Calculated properties

TlGa3Al2N6 (P3m1) by HISS → average volume per atom 11.7 A^3/atom
tetragonal barium peroxide (I4/mmm) by HSE → average volume per atom 16.5 A^3/atom [observed: volume 16.52 Å³/atom (diffraction)]
VNO2F6 (Cmmm), at 1 GPa by r²SCAN+D3(BJ)-ATM → average volume per atom 11.8 A^3/atom
HfZr2C (Cmmm) by DFT-LDA → average volume per atom 17.6 A^3/atom